First-principles data

Task: estimate the PET-OMat-S (machine-learned potential) result for trigonal Al3 Ga3 P2 Sb4 in P3m1, no. 156 (ε_[11-20] = -1.5%, uniaxial).
Answer: volume 26.7 Å³/atom

Task: estimate the HSE result for rhombohedral ordered GeS0.4Se0.6 in R-3m, no. 166.
Answer: volume 21.1 Å³/atom

Task: estimate the SG4 result for trigonal Br1 Ca1 N1 Sr1 in P-3m1, no. 164.
Answer: volume 21.9 Å³/atom

Q: What does HSE give for Ag2Cu2TiS4 in I-42m?
A: The volume is 20.2 Å³/atom.

Task: estimate the AM05 result for tetragonal O2 Pt1 Y2 in I4/mmm, no. 139.
Answer: volume 16.8 Å³/atom

Q: What does PET-OMat-S (machine-learned potential) give for Ag2ZnSiS4 in I-42m?
A: The volume is 21.3 Å³/atom.

Task: estimate the PET-OMAD-S (machine-learned potential) result for rhombohedral rhodium aluminide in R-3m, no. 166.
Answer: volume 13.1 Å³/atom

Q: What does SevenNet-l3i5 (machine-learned potential) give for rhombohedral Hf1 Mg1 N2 in R-3m, no. 166 (7.5 GPa)?
A: The volume is 11.0 Å³/atom.

Task: estimate the CHGNet 0.3.0 (machine-learned potential) result for monoclinic Li1 Ta2 in P21/m, no. 11 (remark: doubtful: it relaxed to a cell whose proportions differ from the given one's by over 8%).
Answer: volume 17.7 Å³/atom

Task: estimate the SevenNet-0 (machine-learned potential) result for trigonal Li2 O2 Sr1 in P-3m1, no. 164.
Answer: volume 12.3 Å³/atom

Task: estimate the HSE result for LaNi5Al2 in I4/mmm.
Answer: volume 13.6 Å³/atom

Task: estimate the HSEsol+SOC result for Cs4Cu3Ag in Pmm2.
Answer: volume 39.5 Å³/atom

Task: estimate the HSE result for hexagonal S1 Se1 Tl1 Y1 in P-6m2, no. 187 (ε_[0001] = -3.6%, uniaxial).
Answer: volume 27.2 Å³/atom

Task: estimate the HSE result for tetragonal N2 Sn1 Sr1 in I-42d, no. 122.
Answer: volume 17.0 Å³/atom

Q: What does r²SCAN give for orthorhombic Ba1 Ge1 Ni1 in Pnma, no. 62?
A: The volume is 26.3 Å³/atom.
Measurements on Ba1 Ge1 Ni1 (Pnma) find a volume of 25.03 Å³/atom (293 K, diffraction).

Q: What does PBEsol+D3 give for tetragonal Cu1 La2 Li1 O2 S2 in P-4m2, no. 115 (-0.8% (100) biaxial strain)?
A: The volume is 16.0 Å³/atom.

Task: estimate the GGA-PBEsol result for Mn2B in I4/mcm (+1% biaxial strain in the (100) plane).
Answer: volume 8.6 Å³/atom
As measured, unstrained Mn2B (I4/mcm) has a volume of 9.29 Å³/atom (diffraction).

Task: estimate the bond-order (force field) result for orthorhombic ordered Zn0.75Cd0.25Te in Amm2, no. 38.
Answer: volume 31.0 Å³/atom

Q: What does HISS give for La2Rh6BC in Fm-3m?
A: The volume is 15.0 Å³/atom.

Q: What does rev-vdW-DF2 give for tetragonal Ag1 Ni1 Pd1 Sn1 in I-4m2, no. 119?
A: The volume is 15.8 Å³/atom.

Q: What does HSE give for tetragonal Hf1 O4 Sn1 in I41/amd, no. 141?
A: The volume is 13.0 Å³/atom.

Q: What does LDA give for monoclinic Mo3 Ta1 Ti2 in P2/m, no. 10?
A: The volume is 15.3 Å³/atom.

Task: estimate the LDA result for CdSiBi2 in I-42d (+2% uniaxial strain along [100]).
Answer: volume 32.1 Å³/atom

Task: estimate the vdW-DF result for rhombohedral antimony.
Answer: volume 36.0 Å³/atom
As measured, Sb (R-3m) has a volume of 29.96 Å³/atom (4 K, diffraction).

Q: What does PET-OMat-S (machine-learned potential) give for SrPdZnGa in R3m?
A: The volume is 23.5 Å³/atom.

Q: What does PET-OMAD-S (machine-learned potential) give for tetragonal Hf2 Pd1 in I4/mmm, no. 139?
A: The volume is 18.9 Å³/atom.
Measurements on it find a volume of 19.48 Å³/atom (diffraction).

Q: What does r²SCAN+rVV10 give for monoclinic Se1 Sn3 Te5 Zn3 in Cm, no. 8?
A: The volume is 31.6 Å³/atom.

Task: estimate the PET-OMat-S (machine-learned potential) result for Co2NiGe3 in C2/m.
Answer: volume 12.9 Å³/atom

Task: estimate the GGA-PBEsol result for CuIn2PSe2 in I-4m2 (at 8 GPa).
Answer: volume 22.2 Å³/atom

Task: estimate the PET-OMat-S (machine-learned potential) result for Al2Te3 in Cc.
Answer: volume 33.1 Å³/atom

Task: estimate the r²SCAN result for orthorhombic C1 Ge1 Si1 in Imm2, no. 44.
Answer: volume 14.2 Å³/atom

Q: What does r²SCAN give for SrPbFeTaO6 in F-43m (remark: not the ground state)?
A: The volume is 12.7 Å³/atom.